According to HSE06, Sr2AgO2Cl [R-3m] (remark: doubtful: it includes the strain energy of another functional's geometry) has a formation energy from the elements of -2.15 eV/atom.
At the r²SCAN level, L12 VRh₃ ((001)-plane biaxial strain: +0.8%) shows a V/N of 13.6 Å³/atom. When unstrained VRh3 (Pm-3m) is measured, the volume is 13.66 Å³/atom (diffraction).